According to PET-OMat-S (machine-learned potential), the (010) surface of Pt3Ni2Al [Cmmm] (5.8 Å film) has a surface energy γ of 1.91 J m-2. At the SevenNet-0 (machine-learned potential) level, BeZn3S2Se2 [R3m] shows a G_H of 29.49 GPa, an E_Hill of 77.31 GPa, an elastic tensor component C11 of 112.7 GPa, an elastic tensor component C12 of 47.70 GPa, an elastic tensor component C13 of 42.35 GPa and an elastic tensor component C33 of 123.4 GPa. According to hybrid DFT (HSE06), a neutral Sc-on-Zr antisite in Sc2ZrZn [P4/mmm] (32-atom cell) has a N(E) within ~0.4 eV of E_F of 0.762 states/eV per atom. According to DFT (r2SCAN), Pt substituting for Ir in RuIr [I41/amd] (1 in 16) (remark: doubtful) has a ΔE_sub of 0.09 eV. According to DFT (r2SCAN), a (100) slab of Ti2In3 [P4/m] (10.1 Å film) has a N(E) within ~0.2 eV of E_F of 0.806 states/eV per atom. According to DFT-PBEsol, a (10-10) slab of Na6OTe2 [P-3m1] (5.9 Å film) has a surface energy γ of 0.43 J m-2. According to DFT (r2SCAN), RbMnO4 (rubidium permanganate) [Pnma] has a volume per atom of 17.1 Å3/atom. Measurements on it find a volume of 17.42 Å³/atom (diffraction). At the PBEsol+DMFT level, a (101) slab of CaLaCo4As4 [P4/mmm] (3.7 Å film) shows a largest lasting magnetic moment of any d shell in the paramagnetic regime of 0.682 μ_B, a maximum short-time (τ = 0) d-shell moment of 1.515 μ_B and a m*/m_band of 1.950. At the vdW-DF2 level, a neutral Au-on-Sb antisite (site 3 of 3) in La2Rh3AuSb4 [P-4m2] (30-atom cell, from the pure elements) (remark: doubtful: it includes the strain energy of another functional's geometry) shows an E_f of 0.69 eV. According to DFT (LDA), a (11-20) slab of Sc2Ag2C [R-3m] (9.7 Å film) has a N(E) within ~0.2 eV of E_F of 0.532 states/eV per atom. According to SOGGA, BaAu2BiSb [P4/nmm] has a N(E) within ~0.2 eV of E_F of 0.393 states/eV per atom. At the hybrid DFT (HSE06) level, a (100) slab of W2RuNi [I4/mmm] (3.8 Å film) shows a calculated energy band gap of 0.00 eV. At the rVV10 level, the neutral V(Mo) defect in ZrWMo2S8 [P-6m2] (36-atom cell, from the pure elements) shows an E_f of 5.27 eV. At the hybrid DFT (HSE06) level, SrYAuSe3 [P21/m] shows a volume per atom of 26.1 Å3/atom. According to DFT (r2SCAN), Ni substituting for Co (next to 6 Co, 2 Ge and 3 Si) in Co7Ge3Si [P3m1] (1 in 21) (remark: doubtful) has a total magnetization of the cell of 17.61 μ_B. At the SOGGA level, Au5Ag2In3 [C2/c] (remark: doubtful: it includes the strain energy of another functional's geometry) shows an E_form of -0.09 eV per atom. According to DFT (r2SCAN), the Mo(Nb) defect in Mg3Nb6O11 [P-3m1] (1 in 12) has a lattice parameter a of 6.040 Å, a lattice constant c of 7.452 Å, a doped-site bond distance d_avg, averaged over the 5 nearest neighbours of 2.135 Å and a volume change per atom of -0.461 %. According to r²SCAN+D3(BJ)-ATM, Pd2AgCu9Sn4 [Pm] has a N(E) within ~0.4 eV of E_F of 0.281 states/eV per atom. At the hybrid DFT (HSE06) level, YIrSn [Pnma] (remark: doubtful: it includes the strain energy of another functional's geometry) shows an E_form of -0.98 eV per atom. According to hybrid DFT (HSE06), a (001) slab of α-copper(II) orthovanadate (6.1 Å film) has an ionisation energy of 7.76 eV. At the HSE06+D3 level, a 2D sheet of ordered ReS0.5Se1.5 [P-1] (2 layers) shows an E_vac − E_CBM of 3.88 eV. At the hybrid DFT (HSE06) level, the neutral V(H) defect (site 3 of 3) in MnC6N6H8O2 [C2/m] (46-atom cell) shows a calculated largest energy gap near the Fermi level of 3.599 eV, a calculated HOMO-LUMO gap of 3.599 eV, a total magnetization of the cell of 11 μ_B and a largest single-site spin moment (m_max) of 4.586 μ_B. According to DFT-PBEsol, a neutral N interstitial in TaMo4N5 [Amm2] (50-atom cell) has a N(E) within ~0.4 eV of E_F of 0.462 states/eV per atom. At the DFT (r2SCAN) level, LaIr2In2 [I4/mmm] shows an E_form of -0.56 eV per atom. At the DFT (r2SCAN) level, Pd10AgAu [P4/mmm] shows a volume per atom of 15.3 Å3/atom. At the vdW-DF3-opt2 level, rhombohedral LaGaO3 [R-3c] shows a calculated largest energy gap near the Fermi level of 3.569 eV and a calculated HOMO-LUMO gap of 3.569 eV. In the lab, LaGaO3 (orthorhombic perovskite, Pnma) shows a band gap of 4.4 eV. At the DFT (r2SCAN) level, Ti5VPb2O [Cm] shows a mean Ti NN distance of 2.104 Å and a mean V NN distance of 2.034 Å. At the hybrid DFT (HSE06) level, ZrTa2 [Fd-3m] shows a N(E) within ~0.4 eV of E_F of 1.736 states/eV per atom. At the r²SCAN+D3(BJ)-ATM+SOC level, a (110) slab of BiAsSe [Pnma] (8.7 Å film) shows a calculated energy band gap of 0.80 eV. At the DFT (r2SCAN) level, the neutral Hf(Al) defect (site 2 of 3) in HfRh6Al5 [C2/m] (36-atom cell, from the pure elements) shows an E_f of 0.86 eV. At the DFT (LDA) level, a (100) slab of orthorhombic tungsten monoboride (7.9 Å film) shows a N(E) within ~0.2 eV of E_F of 0.530 states/eV per atom. At the hybrid DFT (HSE06) level, the (10-10) surface of V2W [P63/mmc] (8.5 Å film) (remark: doubtful: it includes the strain energy of another functional's geometry) shows a surface energy γ of 3.32 J m-2.